First-principles data

crystal, space group, functional, average volume per atom [Å3/atom], expt.
rubidium-intercalated graphite (C8Rb), -, AM05, 13, -
B15Na, Imma, optB88-vdW, 8, volume = 7.92 Å³/atom (diffraction)
HgIn2Te4, I-42m, optB88-vdW, 36, HgIn2Te4 (I-4): volume = 33.81 Å³/atom (diffraction)
TlAsS2, P21/c, HSEsol, 26, volume = 25.73 Å³/atom (diffraction)
chalcopyrite MgP2Si, I-42d, DFT-PBE, 21, volume = 20.65 Å³/atom (diffraction)
Ba2Cl2Cu3O4, I4/mmm, r2SCANh, 19, volume = 19.10 Å³/atom (diffraction)
B6Pr, Pm-3m, DFT-PBE, 10, volume = 10.00 Å³/atom (diffraction)
BaCoF4, Cmc21, BLYP, 16, "volume = 15.11 Å³/atom (296 K, diffraction)"
L12 Pd3Sn, Pm-3m, vdW-DF-cx, 16, volume = 15.61 Å³/atom (diffraction)
Fe2P, P-62m, optB88-vdW, 11, volume = 11.46 Å³/atom (diffraction)
AlB2-type B2Nb, P6/mmm, DFT-r2SCAN, 9, -
FLi, -, rVV10, 8, volume = 8.17 Å³/atom (diffraction)
lacunar spinel GaSe8V4, F-43m, DFT-r2SCAN, 20, volume = 20.02 Å³/atom (diffraction)
Au2Y, I4/mmm, PBE0, 21, -
c-N4Zr3, I-43d, r2SCAN+rVV10, 11, volume = 10.94 Å³/atom (diffraction)
1T-PtS2, -, r2SCAN+D3, 19, volume = 18.26 Å³/atom (diffraction)
KEuPSe4, P21/m, vdW-DF-cx, 28, "volume = 29.30 Å³/atom (173 K, diffraction)"
Ag3CuS2, I41/amd, revTPSS, 17, volume = 18.41 Å³/atom (diffraction)
natisite-type GeLi2O5Ti, -, DFT (LDA), 10, -
Li2ZrF6, P-31m, r2SCAN+D3, 11, volume = 11.09 Å³/atom (diffraction)
double perovskite Ba2MgO6W, Fm-3m, PBE0, 13, volume = 13.32 Å³/atom (diffraction)
Nb5Si3, I4/mcm, DFT-PBE, 16, volume = 16.03 Å³/atom (diffraction)
chalcopyrite As2CdGe, -, revPBE, 27, -
Heusler Pd2SnZr, -, optB86b-vdW, 18, -